Calculated properties

When orthorhombic SrAg (space group Pnma) is calculated with r²SCAN, the V/N is 31.6 Å3/atom. As measured, it has a volume of 31.64 Å³/atom (diffraction).

We ran r2SCAN+rVV10 on hexagonal Ti2Ge (space group P-62m) and found that its calculated E_gap is 0.00 eV.

When sapphire (Al2O3) is calculated with r²SCAN, the V/N is 8.5 Å3/atom. Experiment gives it a volume of 8.47 Å³/atom (diffraction).

We ran r²SCAN on hexagonal Re2N (space group P63/mmc) and found that its modulus of rigidity is 210 GPa and its modulus of elasticity is 540 GPa.

We ran Boltzmann equation in r2SCAN, with Cd's mass set to 24.3 on tetragonal Cd4BeTe5 (space group I-4) (temperature: 300, grain: 20, mass of: Cd, mass: 24.3) and found that its κl,avg (300 K, BTE, r2SCAN, mass of one element modified) is 7.08 W m-1 K-1, its lattice thermal conductivity along the most conductive direction at room temperature (BTE, r2SCAN, atomic mass of one element changed) is 7.35 W m-1 K-1, its smallest principal component of the lattice thermal conductivity tensor at room temperature from the Boltzmann transport equation with r²SCAN and a modified mass for one element is 6.55 W m-1 K-1, its lattice thermal conductivity anisotropy κ_max/κ_min at room temperature with one element's mass changed (BTE, r2SCAN) is 1.12, its mean phonon thermal conductivity of the isotopically pure crystal at room temperature from the Boltzmann transport equation in r2SCAN, with the mass of one element altered is 7.26 W m-1 K-1 and its mean relative phonon linewidth at room temperature (BTE, r2SCAN, one element's mass changed) is 1.12 %.

We ran G₀W₀@r2SCAN (with r2SCAN's spin-orbit coupling added) on wurtzite LiBr (space group P63mc) and found that its calculated lowest direct energy gap at the G0W0 level including spin–orbit interaction is 7.88 eV and its calculated Eg,dir − Eg (G0W0+SOC) is 0.00 eV.

We ran r2SCANh on tetragonal RaSrTi2O6 (space group P4/mmm) and found that its formation energy is -3.38 eV atom⁻¹.

We ran r2SCAN+U, Reuss's bound at 300 K on spinel Ni2GeO4 and found that its B_Reuss at room temperature at the r2SCAN+U level is 200.2 GPa. Measurements on it find a bulk modulus of 203 GPa.

When tetragonal Mo3Al2GeSi3 (space group I4mm) is calculated with r2SCAN+rVV10, the compression modulus is 192 GPa.

We ran r²SCAN on monoclinic Zn3Al24O40 (space group Cm) and found that its ρ is 3.92 g cm⁻³, its decomposition energy (negative if stable) is 78 meV atom⁻¹, its crystal binding energy relative to isolated atoms is 6.10 eV atom⁻¹ and its D(EF) is 0.14 per eV per atom.

We ran r2SCAN+rVV10 on monoclinic SbSe2 (space group C2/m) and found that its ρ is 5.64 g cm⁻³, its decomposition energy (negative if stable) is -2 meV atom⁻¹ and its crystal binding energy relative to isolated atoms is 2.98 eV atom⁻¹.

When the (70-71) rhombohedral Ag6Cd surface (space group R-3) is calculated with r²SCAN, the workfunction is 4.23 eV.

When orthorhombic RaVSe3 (space group Cmc21) is calculated with r²SCAN, the largest local moment is 1.05 Bohr magnetons, the volume magnetization μ0M is 0.09 T and the energy change from FM to the most stable non-FM ordering is 1 meV per magnetic atom.

We ran AMSET without the carriers' screening of phonons (r2SCAN's bands fitted to HSE06's, with spin-orbit coupling) on KTlBr4 (space group Pnna) and found that its Fröhlich scattering fraction for holes in the impurity-free crystal at 600 K is 98 %, its p-type power factor anisotropy at 600 K (AMSET, best-axis peak over worst-axis value at the same doping) is 1.3, its maximum p-type power factor along the best axis at 600 K from AMSET is 0.5 μW/(cm K²), its hole conductivity σp from AMSET (10¹⁹ holes/cm³, 600 K) is 1 S/cm and its AMSET-calculated mobility at 600 K for a hole concentration of 10¹⁹ cm⁻³ is 0.0 cm²/(V s).

We ran r²SCAN on orthorhombic Sc3Cu4Si4 (space group Immm) and found that its e-ph-limited resistivity at room temperature, minimised over current direction is 11.79 uOhm cm.

We ran phonons at Γ and the response to a field (r2SCAN+rVV10) on monoclinic HgZn2Se3 (space group Cc) and found that its AMSET input static dielectric constant ε0 is 12.9 and its effective polar phonon frequency in energy units is 19 meV.

When tetragonal NaFeO2 (space group I-42d) is calculated with r2SCAN+U, the formation energy is -1.78 eV atom⁻¹. Measurements on NaFeO2 (orthorhombic, Pna21) find a formation enthalpy of -698.3 kJ/mol (298 K).

When the (10-12) hexagonal ScHfSn surface (space group P63/mmc) is calculated with GGA-PBEsol, the surface formation energy is 1.46 J/m².

We ran r²SCAN on trigonal Au2Cd3 (space group P-3m1) (wavelength: 248, thickness: 10) and found that its b* value is -2, its metric chroma (C*) is 2, its flat-surface solar absorptance is 26 %, its visible light transmittance of a film 10 nm thick is 24 %, its width of the energy window where the principal components of Re ε differ in sign is 0.00 eV and its polarization-dependent reflectance difference (248 nm) is 2 points.

When rhombohedral KInO2 (space group R-3m) is calculated with r2SCANh, the electronic dielectric constant is 3.46, the frequency of the softest optical mode at the Brillouin-zone center is 117 cm-1 and the ω_max(Γ) with LO–TO splitting is 536 cm-1.

We ran r²SCAN on cubic Ce3Pt3Sb4 (space group I-43d) (temperature: 600, carriers: electrons, doping: 19) and found that its electron drift mobility along the second-best axis at T = 600 K from AMSET is 0.0 cm²/(V s), its Fröhlich scattering fraction for electrons in the impurity-free crystal at 600 K is 74 %, its electron POP scattering rate at 600 K (undoped crystal) is 44.6 per ps, its μe (n = 10¹⁹ cm⁻³, 600 K, AMSET) is 0.0 cm²/(V s), its electron conductivity σn at 600 K (10¹⁹ electrons/cm³, AMSET) is 272 S/cm and its deformation potential constant E1 for electrons is 1.4 eV.

When orthorhombic Tm6Ni2Ge (space group Immm) is calculated with r²SCAN, the ρ is 9.68 g cm⁻³ and the D(EF) is 0.81 per eV per atom.

When Ba3OTe2 (space group Pnma) is calculated with r²SCAN, the V/N is 37.2 Å3/atom.

We ran r²SCAN on the (001) surface of SrRuO3 (space group Pnma) and found that its surface formation energy is 1.35 J/m².